Simulation summary

Compound & Space group & Case & Method & Remark & Result & measured \\
\hline
Zr2Al & I4/mcm & (101) surface, 12.7 Å film & LDA & - & work function 3.92 eV & - \\
AgPS3 & C2/m & (110) surface, 11.3 Å film & vdW-DF-cx & - & ionization energy 5.60 eV & - \\
Al-Re compound AlRe$_{3}$ & Fm$\bar{3}$m & - & PBE & - & energy of formation -0.01 eV/atom & - \\
VTaTe4 & P2/m & sheet, 1 layer & PBE+D3(BJ) & - & work function 4.47 eV & - \\
D019 Ti3Sn & P63/mmc & (0001) surface, 9.4 Å film & PBEsol & - & work function 4.39 eV & - \\
ordered Ga$_{0.8}$Al$_{0.2}$As(010) surface & Cm & film 8.2 angstroms in thickness & PBE & - & electron affinity 3.95 eV & - \\
Co-Fe compound CoFe & P$\bar{6}$m2 & (11$\bar{2}$0) slab, film 7.4 angstroms in thickness & SevenNet-0 (machine-learned potential) & - & surface energy 2.66 J/m2 & - \\
TiNbB$_{4}$ (titanium niobium boride) & P$\bar{3}$m1 & neutral niobium antisite on the titanium site, pure-element reservoirs, 54-atom supercell & PET-OMat-S (machine-learned potential) & - & defect formation energy 1.15 eV & - \\
InBiC3N6 & R3c & Sn substituting for Bi, 1 in 4 & PBEsol & - & net spin moment of the cell 1 μB; largest spin moment on one atom 0.158 μB & - \\
LuAl$_{3}$O$_{6}$ (lutetium aluminum oxide) & Cm & neutral missing aluminum atom (site 2 of 3), supercell of 30 atoms & PBE & - & mean outward shift of the defect site's first shell of neighbours 0.323 Å; largest shift of a host atom 0.843 Å & - \\
TaWS4 & - & sheet & r²SCAN & - & density of states within about 0.4 eV of the Fermi level 0.380 states/eV per atom & - \\
ordered In$_{0.2}$Ga$_{0.4}$Al$_{0.4}$As & R3m & - & PBEsol & - & shear modulus (Hill average) 37.19 GPa; Young's modulus (Hill average) 94.13 GPa; elastic constant C11 122.3 GPa; elastic constant C12 41.59 GPa; elastic constant C13 34.96 GPa & - \\
rhombohedral WS$_{2}$ & - & - & PBE+D3(BJ) & - & lattice constant a 3.156 Å; lattice constant c 18.10 Å; density 7.910 g/cm³; mean distance to the nearest neighbour 2.408 Å; mean spacing of the layers 6.033 Å & a = 3.162, c = 18.5 Å (rhombohedral), density 7.73 g/cm³ (3R) \\
Pt$_{3}$S$_{2}$Se$_{4}$ & - & sheet & WC & - & electron affinity 4.39 eV & - \\
ordered Ga$_{0.5}$Al$_{1.5}$O$_{3}$ & R3 & tin replacing aluminum (site 3 of 3), 1 of 12 replaced & PBE & - & substitution energy 6.81 eV & - \\
GePb$_{2}$ & I$\bar{4}$m2 & neutral germanium antisite on the lead site (next to 2 Ge and 2 Pb), 30-atom simulation cell, Pb-rich chemical potentials & r²SCAN & - & defect formation energy -0.66 eV & - \\
MoSeTe & P2$_{1}$/m & sheet, 2-layer & LDA & - & work function 4.79 eV & - \\
HfZr3Ge2Si6 & C2 & - & PET-OMat-S (machine-learned potential) & - & volume 17.0 Å³/atom & - \\
Co(111) surface & Fd$\bar{3}$m & film 5.6 angstroms in thickness & PBE & - & work function 4.96 eV & Co (phase not stated): work function 5 eV (clean surface in vacuum) \\
Co-Pd compound CoPd & R$\bar{3}$m & (11$\bar{2}$0) slab, film 4.0 angstroms in thickness & EAM (force field) & - & surface energy 1.97 J/m2 & - \\
Ag-Cu-Al compound AgCuAl$_{2}$ & P4mm & (110) slab, film 6.0 angstroms in thickness & LDA & - & surface energy 1.28 J/m2 & - \\
VO$_{2}$(B) & C2/m & (001) slab, film 18.5 angstroms in thickness & PBE & - & work function 4.72 eV & VO2 (P21/c): work function 4.81 eV \\
Al & Fm-3m & (001) surface, 8.0 Å film & r²SCAN+D4 & - & surface energy 1.26 J/m2 & Al (Fm-3m): mean surface energy 0.98 J/m² (crystal-vapor) \\
NbLi$_{2}$AsO$_{6}$ & R3 & - & PBE & - & lattice constant a 5.098 Å; lattice constant c 14.24 Å & - \\
WGeSi & C2/m & (100) surface, 12.4 Å film & revPBE & - & density of states within about 0.2 eV of the Fermi level 0.458 states/eV per atom & - \\
Sr$_{2}$NaO$_{6}$Cl & Fm$\bar{3}$m & - & GW (G₀W₀@PBE) & - & calculated band gap 3.65 eV & - \\
Ti2C & Fd-3m & (001) surface, 6.5 Å film & PBE & - & density of states within about 0.2 eV of the Fermi level 0.781 states/eV per atom & - \\
ZrSSe(110) surface & Imma & film 10.7 angstroms in thickness & HSE06@PBE & - & calculated band gap 1.58 eV & bulk ZrSSe (alloy, P-3m1): band gap 1.32 eV (optical absorption) \\
PdBiSb (palladium bismuth antimonide) & P$\bar{1}$ & (001) slab, film 19.0 angstroms in thickness & PBE & - & surface energy 0.33 J/m2 & - \\
Ga4As3P & P-43m & - & PBEsol & - & bulk modulus 73 GPa & - \\
akimotoite (MgSiO$_{3}$) & - & gold replacing magnesium, 1 of 14 replaced & PBE+D3(BJ) & doubtful: it includes the strain energy of another functional's geometry & substitution energy 8.66 eV & - \\
SnO (tin oxide) & Pmn2$_{1}$ & sheet, 3-layer & r²SCAN+rVV10 & - & electron affinity 3.33 eV & SnO (P4/nmm): electron affinity 3.8 eV (printed film about 4 nm thick, UPS) \\